Q: What does HSEsol give for stannite Cu$_{2}$HgGeS$_{4}$?
A: The theoretical largest gap near E$_{F}$ is 1.035 eV and the theoretical E$_{gap}$ (HOMO-LUMO) is 1.035 eV.
In experiments on Cu2HgGeS4 (high-temperature orthorhombic, Pmn21), the band gap is 1.6 eV.

Q: What does HSE give for a neutral Bi vacancy (site 2 of 2) in LiAgBi2Se4 (space group P2/m) (32-atom cell)?
A: The theoretical largest gap near E$_{F}$ is 0.814 eV and the theoretical E$_{gap}$ (HOMO-LUMO) is 0.000 eV.

Task: estimate the GGA-PBEsol result for MgCd2Zn3S6 (space group P3m1).
Answer: theoretical largest gap near E$_{F}$ 1.411 eV and theoretical E$_{gap}$ (HOMO-LUMO) 1.411 eV

Q: What does r2SCAN50 give for neutral antisite Ru on the I sublattice (site 2 of 5) in Y$_{6}$RuI$_{10}$ (space group P$\bar{1}$) (34-atom simulation cell) (remark: doubtful)?
A: The theoretical largest gap near E$_{F}$ is 2.360 eV and the theoretical E$_{gap}$ (HOMO-LUMO) is 2.360 eV.

Task: estimate the mBJ result for a Bi dopant on a Cd site in BeCdGe$_{2}$As$_{4}$ (space group I$\bar{4}$) (1 out of 5).
Answer: theoretical largest gap near E$_{F}$ 0.369 eV and theoretical E$_{gap}$ (HOMO-LUMO) 0.000 eV

Q: What does HSEsol give for an As dopant on a N site in Li$_{8}$N$_{2}$Te (space group I4$_{1}$md) (1 out of 8)?
A: The theoretical largest gap near E$_{F}$ is 2.843 eV and the theoretical E$_{gap}$ (HOMO-LUMO) is 2.843 eV.

Task: estimate the HSE result for a Cu dopant on a Pd site in MnPdO$_{4}$ (space group P2$_{1}$/c) (1 out of 6) (remark: doubtful).
Answer: theoretical largest gap near E$_{F}$ 0.810 eV, theoretical E$_{gap}$ (HOMO-LUMO) 0.000 eV, M$_{tot}$ per cell 1 Bohr magnetons and largest local spin magnetic moment μ$_{spin}$ 2.887 Bohr magnetons

Task: estimate the DSH result for a Se dopant on an O site (site 2 of 2) in AuPO$_{4}$ (space group C2/c) (12.5% Se substitution) (remark: doubtful).
Answer: theoretical largest gap near E$_{F}$ 3.503 eV

Task: estimate the r²SCAN result for Cu$_{2}$CrGaO$_{4}$ (space group C2/m).
Answer: theoretical largest gap near E$_{F}$ 1.643 eV and theoretical E$_{gap}$ (HOMO-LUMO) 1.643 eV
In experiments on CuGa0.5Cr0.5O2 (alloy, rhombohedral delafossite, R-3m), the optical gap is 3.2 eV (film, 10 K, UV-Vis transmittance).

Task: estimate the HSE result for a Cl dopant on a S site (site 2 of 4) in SnBi$_{4}$S$_{7}$ (space group P$\bar{3}$m1) (1 out of 21).
Answer: theoretical largest gap near E$_{F}$ 0.864 eV and theoretical E$_{gap}$ (HOMO-LUMO) 0.000 eV

Task: estimate the GFN1-xTB (tight binding) result for tetragonal BeAg2I4 (space group I-42m).
Answer: theoretical largest gap near E$_{F}$ 3.463 eV and theoretical E$_{gap}$ (HOMO-LUMO) 3.463 eV

Task: estimate the HSE result for a Ge dopant on a P site (site 1 of 4) in Ga$_{3}$Al$_{2}$NP$_{4}$ (space group Cm) (1 out of 12).
Answer: theoretical largest gap near E$_{F}$ 1.067 eV and theoretical E$_{gap}$ (HOMO-LUMO) 0.000 eV